First-principles data

MgSb2O4 (space group P42/mbc) | r²SCAN (on a learned potential's structures, which DFT didn't relax again where its forces were small, with any size correction from that potential's own relaxations) | Cu interstitial migration barrier: 0.27 eV
2H-CuInO$_{2}$ | DD-r²SCANH with spin-orbit coupling | calculated energy band gap: 2.27 eV
Mg(ClO4)2 (space group P21/c) | a hybrid's calculation of manganese's light (HSE06 ΔSCF on r²SCAN+U's structure, scaled to measurement) | photon energy of Mn(II) emission: 2.02 eV
Ir$_{3}$S$_{8}$ (space group R$\bar{3}$), (02$\bar{2}$1)-oriented surface | learned potential, on a structure that it relaxed and DFT didn't | hydrogen adatom adsorption energy E$_{ad}$ predicted by an ML potential on its own relaxed structure: -0.97 eV | sulfur adatom adsorption energy E$_{ad}$ predicted by an ML potential on its own relaxed structure: -1.17 eV | MLIP adsorption energy difference (H minus S) at MLIP-optimized geometries: 0.19 eV